Computed values

compound; space group; observed; method; remark; volume [Å³ per atom]
GeMnSc; P-62m; -; DFT (r2SCAN); doubtful; 17.5
CoGeMo; Pnma; -; PET-OMat-S (machine-learned potential); -; 13.5
AuPd₂V; R3m; -; MACE-MPA-0 (machine-learned potential); -; 15.7
AuPdSn; I4mm; -; DFT-PBEsol; -; 17.8
CaTiN2; Pmmn; volume 13.41 Å³/atom (293 K, diffraction); DFT-PBEsol; -; 13.1
Fe6InGaB; P-6; -; DFT (LDA); -; 11.4
Cl₆K₃Y; R-3; -; DFT (r2SCAN); -; 32.2
AuCa₂Mg; P4/mmm; -; DFT-PBEsol; -; 26.4
CaRu2C2; I4/mmm; -; DFT (r2SCAN); -; 14.2
Nb₂O₅; P2₁/m; Nb2O5 (C2/c): volume 11.91 Å³/atom (diffraction); HSE06+D3; -; 12.9
Al₂B₂GaInP₆; P1; -; PET-OMat-S (machine-learned potential); -; 18.2
Ni₂RhTa; P4/mmm; -; r2SCAN+rVV10; -; 12.7